Simulation summary

Task: estimate the LDA result for an intermetallic PtCuAl4(1 0 1) slab in P4/mmm (13.4 Å film).
Answer: density of electronic states g(E) within roughly 0.2 eV on either side of the Fermi level 0.397 states/eV per atom

Measurements on TaPd3 (I4/mmm) find a formation enthalpy of -144.4 kJ/mol (direct synthesis calorimetry at 1473 K).
Task: estimate the PET-MAD-S 1.6 (machine-learned potential) result for D022 TaPd3 in I4/mmm.
Answer: formation enthalpy -0.47 eV per atom

Task: estimate the PBE result for intermetallic SrZrIn6 in P4/mmm.
Answer: formation enthalpy -0.25 eV per atom

Q: What does PBE0@PBE give for a neutral oxygen vacancy (V(O)) (site 3 of 4) in monoclinic lanthanum tantalate (24-atom cell)?
A: The theoretical widest band gap in the vicinity of the Fermi level is 3.501 eV and the theoretical energy gap between occupied and unoccupied states is 1.793 eV.

Q: What does r²SCAN give for a GaAlAsSb(11-20) slab in P3m1 (6.3 Å film)?
A: The theoretical energy band gap is 0.69 eV.

Task: estimate the PBE result for TiTaSi4 in F222.
Answer: density of electronic states g(E) within roughly 0.4 eV on either side of the Fermi level 0.276 states/eV per atom

Task: estimate the HSE06 result for a sheet of BC17.
Answer: theoretical energy gap between occupied and unoccupied states 0.000 eV

Q: What does RPBE give for Ta3CN2 in Amm2 (remark: doubtful: it includes the strain energy of another functional's geometry)?
A: The formation enthalpy is -0.92 eV per atom.

Q: What does PBEsol give for an ordered Sc0.5In0.5N(1 1 0) slab in P4/mmm (9.1 Å film) (remark: doubtful: the gap is so narrow that the bands may be crossed or inverted)?
A: The theoretical energy band gap is 0.11 eV.

Q: What does EAM (force field) give for an intermetallic Co2Cu2Al(0 0 1) slab in I4/mmm (7.3 Å film)?
A: The surface energy per unit area is 1.57 J m⁻².

Task: estimate the PBE result for β-Ge3N4 in P63/m.
Answer: theoretical energy band gap 2.20 eV

Task: estimate the PBE result for an intermetallic SrAg2(1 1 0) slab in Imma (6.2 Å film).
Answer: density of electronic states g(E) within roughly 0.2 eV on either side of the Fermi level 0.414 states/eV per atom